Computed values

According to mBEEF, Hf3Ni4Zn2 in #12 (remark: doubtful: it includes the strain energy of another functional's geometry) has a heat of formation of -0.4 eV atom⁻¹. At the r²SCAN level, La5CSe4 in #79 shows a K0 of 71 GPa. At the MACE-MPA-0 (machine-learned potential) level, La3Ta2N5O2 in I4/mmm shows a heat of formation of -2.0 eV atom⁻¹. At the HSE06 level, Fe6C3N2 in R-3m shows a calculated band gap of 0.0 eV. According to GFN1-xTB (tight binding), Ga2Al4P5As in #8 (+2% biaxial strain in the (001) plane) has a ΔE vs. the undeformed cell of 6.169 meV atom⁻¹ and an average in-plane normal stress (+ tensile, − compressive) of 2.229 GPa. Experimentally, unstrained ZnGeN2 (Pna21) has a band gap of 3.4 eV (direct). According to HLE17, β-NaFeO2-type ZnGeN2 (+2% uniaxial strain along [001]) has a calculated band gap of 2.3 eV. At the r²SCAN level, Ti2ZnGa3 in Cmmm shows a distance from Ti to its farthest first-shell neighbor of 2.926 angstrom. According to LDA, MnNi6Cu in #123 (remark: doubtful: it includes the strain energy of another functional's geometry) has a heat of formation of 0.0 eV atom⁻¹. At the PBEsol level, GaIn4AsP4 in R3m shows an average volume per atom of 25 Å³ per atom. According to mTASK, Sc3SiSe2 in #15 has a calculated band gap of 0.0 eV. Experiment gives unstrained SiC (4H, P63mc) a refractive index of 2.698 (at 498 nm). According to EV93, SiC in #156 (+1% uniaxial strain along [1-100]) has an absorption edge at α = 10 μm⁻¹ of 4.778 eV, a reflectivity at 589 nm of 21.48 %, a refractive index at a wavelength of 589 nm of 2.728, an extinction coefficient k at 589 nm of 0.000, a refractive index at a wavelength of 193 nm of 3.994 and an extinction coefficient k at 193 nm of 1.658. At the vdW-DF3-opt1 level, Sr2IrNi in #160 shows a calculated band gap of 0.0 eV. According to LDA, Ti2WCr3 in P4/mmm has a net magnetization of 0.0 μB/atom. At the SevenNet-l3i5 (machine-learned potential) level, PtNi4Al5 in #83 (-3% biaxial strain in the (001) plane) shows an average volume per atom of 13 Å³ per atom. According to r2SCAN+rVV10, Ge3SSe3Te2 in Cm has a near-Fermi-level density of states (DOS, window half-width ≈ 0.2 eV) of 0.329 states/eV per atom. According to r²SCAN, K2SiAs2 in Ibam has a shear sound speed (polycrystalline) of 2.056 km/s and an elastic Debye temperature θD of 220.3 K. When V3As2 (P4/m) is measured, the volume is 14.78 Å³/atom (diffraction). According to PBEsol, V3As2 in #83 has an average volume per atom of 14 Å³ per atom. According to MVS, Li3CuF6 in R3 (remark: doubtful: the cells may be in different spin or electronic states, so their differences needn't come from the stated change) has a net magnetization of 0.2 μB/atom. At the r2SCAN+rVV10 level, NbPt4SSe9 in P3m1 shows a calculated band gap of 0.0 eV. According to r²SCAN, RuNiPt5Al in Pmm2 has a heat of formation of -0.2 eV atom⁻¹. According to CHGNet 0.3.0 (machine-learned potential), Ag2InSbSe4 in #119 (+0.5% biaxial strain in the (001) plane) has an average volume per atom of 24 Å³ per atom. According to TASK, HgSn2Se3 in #139 has a near-Fermi-level density of states (DOS, window half-width ≈ 0.2 eV) of 0.279 states/eV per atom. When unstrained CuAlO2 (R-3m) is measured, the volume is 10.04 Å³/atom (diffraction). At the r²SCAN level, 3R-CuAlO2 (+1% uniaxial strain along [1-100]) shows an average volume per atom of 10 Å³ per atom. According to r²SCAN, BaSrAs2O6 in #8 has a mean distance between the arsenic site and the 6 closest atoms of 2.178 angstrom.